Computed values

## Al(CO3)F (P-62c)
the Bethe-Salpeter equation (on r²SCAN's bands) results
lowest singlet exciton binding energy from the Bethe–Salpeter equation: 4.338 eV
splitting between the lowest singlet and the lowest bright exciton: 1885 meV
total oscillator strength per unit volume of the lowest-energy bright exciton: 11.31 per nm³
f_osc (first bright exciton, optimal polarization): 17.0 per nm³
singlet–triplet exchange splitting of the lowest exciton: 335.5 meV

## Na₄FeBi₄As (I4/mmm, #139)
r²SCAN results
ρ_calc: 6.62 g/cm3
signed distance to the hull of all other phases (positive above): 47 meV per atom
cohesive energy per atom: 2.41 eV/atom
density of states at the Fermi level: 0.35 per eV per atom

## W₁₅Pd₃In₂ (P4/mmm, #123)
r²SCAN results
modulus of rigidity: 109 GPa
Young's modulus: 285 GPa

## Mg4H(BH4)7 (Cm)
an optimally tuned hybrid (PBE-based) results
offset of the lowest direct gap above the band gap, calculated with the optimally tuned hybrid: 0.15 eV
SR exact-exchange weight from optimal tuning: 53.5 %
spread of the Wannier function used for tuning: 4.83 Å²

## La₃NbSb₅ (P6₃/mcm, #193)
r²SCAN+rVV10 results
formation energy: -1.08 eV/atom

## tetraphosphorus trisulfide diiodide (Cm, #8)
r²SCAN+D4 results
theoretical smallest direct band-gap energy E_g,dir: 1.68 eV

## La₂NiVO₆ (P2₁/c, #14)
r²SCAN results
formation energy: -2.99 eV/atom

## CsLaZnTe₃ (Cmcm, #63)
r²SCAN results
volume: 39.7 Å3/atom
measured: volume 37.97 Å³/atom (153 K, diffraction)

## Ba₅Sc₄O₁₁ (I4/mmm, #139)
r²SCAN results
ρ_calc: 5.32 g/cm3
signed distance to the hull of all other phases (positive above): 21 meV per atom
cohesive energy per atom: 6.23 eV/atom

## Ag₃Co₂F₇ (P1̄, #2)
r²SCAN+U results
remark: the magnetic order is undecided
largest atomic magnetic moment: 2.62 μ_B
spontaneous magnetization: 0.00 T
energy change from FM to the most stable non-FM ordering: -0.2 meV per magnetic atom

## GdHg2F8 (I-42m)
r²SCAN results
largest atomic magnetic moment: 6.82 μ_B
spontaneous magnetization: 0.42 T
magnitude of the spin polarization at the Fermi level: 100 %
energy change from FM to the most stable non-FM ordering: 16 meV per magnetic atom

## NaRu(PO4)2 (C2/m)
r²SCAN results
formation energy: -1.95 eV/atom

## IrF4 (Fdd2)
GGA-PBE results
formation energy: -1.37 eV/atom

## AsP (Cmc2₁, #36)
r²SCAN+rVV10 results
formation energy: 0.04 eV/atom

## ScGaTe3 (P3m1)
r²SCAN+D4 results
formation energy: -0.91 eV/atom

## Gd₂Mg₃Tl₃ (Cmmm, #65)
r²SCAN results
largest atomic magnetic moment: 7.29 μ_B
spontaneous magnetization: 0.00 T
magnitude of the spin polarization at the Fermi level: 0.0 %
energy change from FM to the most stable non-FM ordering: -32 meV per magnetic atom

## HoCrTeO₆ (P3̄1c, #163)
r²SCAN+U results
remark: 4f levels left out
theoretical smallest direct band-gap energy E_g,dir: 3.37 eV

## Cd₃MnSe₄ (P4̄3m, #215)
r²SCAN+rVV10 results
largest atomic magnetic moment: 4.30 μ_B
spontaneous magnetization: 0.00 T
energy change from FM to the most stable non-FM ordering: -9 meV per magnetic atom

## double perovskite Sr₂AlSbO₆
DD-r²SCANH with spin-orbit coupling results
theoretical energy band gap: 5.65 eV

## Sr₃SnSe₄ (R3m, #160)
HSE06 results
theoretical smallest direct band-gap energy E_g,dir: 1.21 eV

## sodium lithium carbonate (P6̄2m, #189)
HSE06 results
theoretical smallest direct band-gap energy E_g,dir: 6.31 eV

## Ba₂VWO₆ (Fm3̄m, #225)
r²SCAN+U results
ρ_calc: 7.53 g/cm3
signed distance to the hull of all other phases (positive above): -13 meV per atom

## Cs2RbI3 (Cmcm)
HSEsol results
theoretical smallest direct band-gap energy E_g,dir: 4.76 eV
ρ_calc: 4.18 g/cm3

## YbMnSi (P4/nmm, #129)
r²SCAN results
net magnetization: 0.00 μ_B/atom

## LiCdFeF₆ (P3̄1c, #163)
r²SCAN+U results
volume: 12.1 Å3/atom

## KAuCl3 (C2/m)
an optimally tuned hybrid (PBE-based) results
SR exact-exchange weight from optimal tuning: 34.4 %
spread of the Wannier function used for tuning: 3.24 Å²

## Zn2GaSi2As5 (C2)
r²SCAN results
volume: 21.7 Å3/atom

## KTlPb₂S₃ (C2/m, #12)
r²SCAN+rVV10 results
ρ_calc: 5.74 g/cm3
cohesive energy per atom: 3.39 eV/atom

## manganese disulphide (R3̄m, #166)
r²SCAN+rVV10 results
area-normalized exfoliation energy: 19.4 meV/Å²

## K₂NiBr₆ (P6₃mc, #186)
r²SCAN+rVV10 results
ρ_calc: 4.06 g/cm3
signed distance to the hull of all other phases (positive above): 61 meV per atom
cohesive energy per atom: 2.81 eV/atom

## Ra₃BaCo₄O₁₂ (Imm2, #44)
r²SCAN+U results
ρ_calc: 7.46 g/cm3
signed distance to the hull of all other phases (positive above): 2 meV per atom

## EuIrAl₂ (Cmcm, #63)
r²SCAN+U, with Eu²⁺ and U = 5 eV results
position of the lowest unoccupied 4f level (r2SCAN+U): 8.9 eV
uppermost filled 4f level position calculated with r2SCAN + Hubbard U: -1.3 eV